[r2SCAN] cubic CdS [#216]: bulk elastic modulus = 61 GPa; vs expt.: CdS (P63mc): bulk modulus = 62 GPa
[r2SCAN] trigonal InS [#157]: shear modulus G = 15 GPa, E = 40 GPa
[r2SCAN] tetragonal Li14Mg4Cd2ZnSi7Te28 [#82]: formation energy per atom = -0.70 eV/atom
[r2SCAN] orthorhombic NaCuO [#67], (1 0 0) surface plane: surface energy σ = 0.48 J/m²
[r2SCAN] monoclinic CdZnSbAs [#14], (1 1 -1) surface plane: ionization potential = 4.24 eV
[r²SCAN+rVV10] triclinic NH3OF4 [#1]: atomic volume = 10.7 A^3/atom
[r2SCAN] orthorhombic La4Ni3O10 [#64] (remark: the magnetic order is undecided): magnetic moment per atom = 0.24 Bohr magnetons per atom
[r2SCAN] Sc6Ti2O13 [Amm2]: magnetic moment per atom = 0.00 Bohr magnetons per atom